Calculated properties

LAK predicts that barite-type barium chromate has a unit cell dimension a of 9.156 angstrom, a unit cell dimension b of 5.564 angstrom and a c lattice constant of 7.382 angstrom. Experiment gives BaCrO4 (Pnma) a = 9.103, b = 5.526, c = 7.337 Å (diffraction, on the paper's own axes).
optB86b-vdW predicts that zinc-blende ZnTe has a formation energy from the elements of -0.41 eV per atom. Measurements on it find a formation enthalpy of -120 kJ/mol (zincblende (B3), 298 K).